Simulation summary

revPBE+D3 run on diiridium trisulfide (space group Pbcn) finished: cell length a = 8.405 angstrom, lattice constant b = 5.981 angstrom, length of lattice vector c = 6.104 angstrom
r²SCANh run on Bi2CdS4 (space group C2/m) finished: cell length a = 13.146 angstrom, lattice constant b = 3.987 angstrom, length of lattice vector c = 14.952 angstrom, crystallographic angle β = 115.64 deg; vs observed: a = 13.12, b = 3.986, c = 14.623 Å (single crystal, 296.2 K, single-crystal X-ray diffraction, on the paper's own axes)
r²SCAN+D3 run on BiVO₂(SeO₃)₂ (space group P2₁/c) finished: cell length a = 6.771 angstrom, lattice constant b = 7.109 angstrom, length of lattice vector c = 27.122 angstrom, crystallographic angle β = 90.39 deg
RPBE run on cubic CsPbCl3 (space group Pm-3m) finished: cell length a = 5.859 angstrom; vs observed: a = 5.605 Å (perovskite, high-temperature form, above 47 C)
AM05 run on L12 LaPd₃ finished: cell length a = 4.147 angstrom; vs observed: a = 4.233 Å (ordered Cu3Au type)
RPBE run on CeIn₃ (space group Pm-3m) finished: cell length a = 4.776 angstrom; vs observed: a = 4.688 Å (powder, 293 K, measured on cooling, X-ray diffraction)
OFR2 run on ZrIrSn (space group P-62c) finished: cell length a = 7.314 angstrom, length of lattice vector c = 7.364 angstrom; vs observed: a = 7.321, c = 7.322 Å (single crystal, single-crystal X-ray diffraction)
r²SCAN-L run on rock-salt niobium(IV) carbide finished: cell length a = 4.486 angstrom; vs observed: a = 4.462 Å (cubic, X-ray diffraction)